Calculated properties

| Compound | Space group | Case | Functional | Remark | Static dielectric constant κ | experimental value |
|---|---|---|---|---|---|---|
| RaGaO6I | P312 | - | PBEsol | - | 10.3 | - |
| tetragonal scheelite bismuth vanadium tetraoxide | #88 | -1% uniaxial strain along [001] | r2SCAN+D3(BJ) | - | 57.6 | unstrained BiVO4 (C2/c): static permittivity 68 (polycrystal, microwave measurement at 5 GHz) |
| LaNbS4 | I41/a | - | r2SCAN | - | 21.1 | - |
| triclinic ScZn2SbS5O | #1 | - | PBEsol | doubtful | 24.5 | - |
| cubic CaTiIrIn | #216 | - | N12 | doubtful | 46.0 | - |
| rhombohedral CuGaC4P3N | #160 | - | PBEsol | doubtful: it relaxed to a cell whose proportions differ from the given one's by over 8% | 4.8 | - |
| cubic double perovskite strontium magnesium molybdenum oxide | - | - | r2SCAN+D3(BJ) | - | 28.3 | - |
| hexagonal sodium yttrium oxide | #194 | +2% uniaxial strain along [11-20], other dimensions held | PBEsol | - | 16.1 | - |
| trigonal potassium indium double tungstate | #164 | - | r2SCAN | - | 6.2 | - |
| Na2MgSnSe4 | I-4 | - | PBEsol | - | 9.0 | - |
| hexagonal BaMgCO3F2 | #176 | - | r2SCAN+D4 | - | 9.5 | - |
| monoclinic CsKPdI3Cl | #6 | - | PBEsol | doubtful | 6.2 | - |
| trigonal Zn4SSe3 | #156 | -0.5% biaxial strain in the (0001) plane | PBEsol | - | 9.7 | - |
| tetragonal BaYSe2F | #123 | -3% biaxial strain in the (001) plane, other dimensions held | r2SCAN | - | 22.7 | - |
| monoclinic TaNO | #12 | -2.4% biaxial strain in the (001) plane | r2SCAN+D3(BJ) | - | 29.4 | - |
| tetragonal BaLa2ZnO5 | #140 | - | PBEsol | - | 32.9 | static permittivity 20.3 (ceramic, microwave frequency) |